Simulation summary

- ClI3Pt (space group P-1): r2SCAN+rVV10 formation energy -0.29 eV/atom
- AsBr5Mg2Mn2 (space group Cmmm): r2SCAN+U+rVV10 formation energy -1.16 eV/atom
- AgF2 (silver(II) fluoride) (space group I4/mcm): DFT-r2SCAN formation energy -1.31 eV/atom; vs experiment: AgF2 (Pbca): formation enthalpy = -360.1 kJ/mol (at 298 K, from a thermochemical table)
- Cu6GaGe (space group Pmm2): DFT-r2SCAN formation energy -0.04 eV/atom
- LiNbO3-type lead nickelate: DFT-r2SCAN formation energy -1.08 eV/atom
- beta-gallium oxyhydroxide (space group Pmn21): optB86b-vdW formation energy -1.65 eV/atom; vs experiment: GaO(OH) (Pnma): formation enthalpy = -705.1 kJ/mol (powder, from solubility measurements and heat-capacity entropy)
- FeO4RbSi (space group P63): r2SCAN+U formation energy -2.44 eV/atom
- AsK2O5V (space group P21/m): DFT-r2SCAN formation energy -2.15 eV/atom
- CeF7Hf (space group P21): DFT-r2SCAN formation energy -4.21 eV/atom
- O2RbRh (space group P63/mmc): DFT-PBE formation energy -0.95 eV/atom
- Li3Pd2Tl (space group P-62m): DFT-r2SCAN formation energy -0.34 eV/atom
- Mo8PtTi (space group Pmma): DFT-PBE formation energy -0.12 eV/atom